We ran QSGW with the vertex on BaSe3 (P-421m) and found that its vertex-corrected QSGW band gap is 2.43 eV and its minimum direct band gap from QSGW with vertex corrections is 2.53 eV. In experiments on it, the band gap is 1.6 eV (powder, optical absorption edge) and the smallest direct gap is 1.7 eV (powder, optical absorption edge).
We ran QSGW with the vertex on SrBi2O6 (P-31m) and found that its vertex-corrected QSGW band gap is 3.72 eV and its minimum direct band gap from QSGW with vertex corrections is 3.88 eV. When SrBi2O6 (P-31m) is measured, the optical gap is 2.0 eV (diffuse reflectance).
When Ga2GeTe (I-42d) is calculated with QSGW with the vertex, the vertex-corrected QSGW band gap is 1.28 eV and the minimum direct band gap from QSGW with vertex corrections is 1.28 eV.
When MgAl2GeN4 (I-42m) is calculated with QSGW with the vertex, the vertex-corrected QSGW band gap is 5.92 eV and the minimum direct band gap from QSGW with vertex corrections is 5.92 eV.
We ran QSGW with the vertex on thortveitite-type In2Ge2O7 (C2/m) and found that its vertex-corrected QSGW band gap is 5.49 eV and its minimum direct band gap from QSGW with vertex corrections is 5.49 eV. When In2Ge2O7 (C2/m) is measured, the band gap is 4.43 eV.
When LaSb5O9 (Cm) is calculated with QSGW with the vertex, the vertex-corrected QSGW band gap is 4.08 eV and the minimum direct band gap from QSGW with vertex corrections is 4.52 eV.
When KYBeF6 (P21/m) is calculated with QSGW with the vertex, the vertex-corrected QSGW band gap is 14.08 eV and the minimum direct band gap from QSGW with vertex corrections is 14.12 eV.
We ran QSGW with the vertex on Sr2AuSb (Fm-3m) and found that its vertex-corrected QSGW band gap is 1.05 eV and its minimum direct band gap from QSGW with vertex corrections is 1.18 eV.
We ran QSGW with the vertex on AgIn2SbTe2 (I-4m2) and found that its vertex-corrected QSGW band gap is 0.62 eV and its minimum direct band gap from QSGW with vertex corrections is 0.62 eV.